First-principles data

Q: What does HSE12s give for ordered Hf<sub>2.5</sub>Zr<sub>0.5</sub>Co [Cm, No. 8]?
A: The volume is 19.7 Å³/atom.

Q: What does r2SCAN+SOC give for CuAu [Pm-3m, No. 221]?
A: The volume is 14.4 Å³/atom.
Measurements on CuAu (P4/mmm) find a volume of 14.39 Å³/atom (diffraction).

Q: What does r2SCAN+rVV10+SOC give for Cu<sub>2</sub>Au [I4<sub>1</sub>/amd, No. 141]?
A: The volume is 13.3 Å³/atom.

Task: estimate the rigid-ion Morse (force field) result for Zn2SiO4 [I-42m].
Answer: volume 12.3 Å³/atom
When Zn2SiO4 (R-3) is measured, the volume is 12.52 Å³/atom (diffraction).